Computed values

r²SCAN predicts that orthorhombic-II hafnium oxide has a cell volume per atom of 9.8 A^3/atom. In the lab, HfO2 (P21/c) shows a volume of 11.53 Å³/atom (diffraction).
GGA-PBEsol gives ZrSiC2 in P3m1 (-1.5% biaxial strain in the (0001) plane) a cell volume per atom of 12.9 A^3/atom.
SOGGA predicts that strontium hexafluorogermanate (SrGeF$_6$) in R-3m, No. 166 has a cell volume per atom of 12.4 A^3/atom.
MACE-MPA-0 (machine-learned potential) predicts that Sr$_2$NbO$_4$ in I4/mmm, No. 139 has a cell volume per atom of 15.0 A^3/atom.
r²SCAN predicts that BaYSb in I4/mmm, No. 139 has a cell volume per atom of 36.4 A^3/atom.
HSE gives RhIn$_2$ in Pnma, No. 62 a cell volume per atom of 19.6 A^3/atom.
r²SCAN gives GaAl$_4$As$_5$ in I-4m2, No. 119 a cell volume per atom of 22.8 A^3/atom.
r²SCAN predicts that Y$_6$ScInN$_8$ in P2/m, No. 10 (+0.8% [100] uniaxial strain) has a cell volume per atom of 14.1 A^3/atom.
GGA-PBEsol gives dhcp cobalt in P6$_3$/mmc, No. 194 (ferromagnetically ordered) a cell volume per atom of 10.4 A^3/atom. In the lab, Co (Fm-3m) shows a volume of 11.13 Å³/atom (291 K, diffraction).
MS1 gives AgSn in Cmmm, No. 65 a cell volume per atom of 23.3 A^3/atom.
GGA-PBEsol predicts that SiSn in I-4, No. 82 has a cell volume per atom of 26.5 A^3/atom.
HSE06+D3 predicts that Mo3Se4Te2 in P3m1 (at 4 GPa) has a cell volume per atom of 20.5 A^3/atom.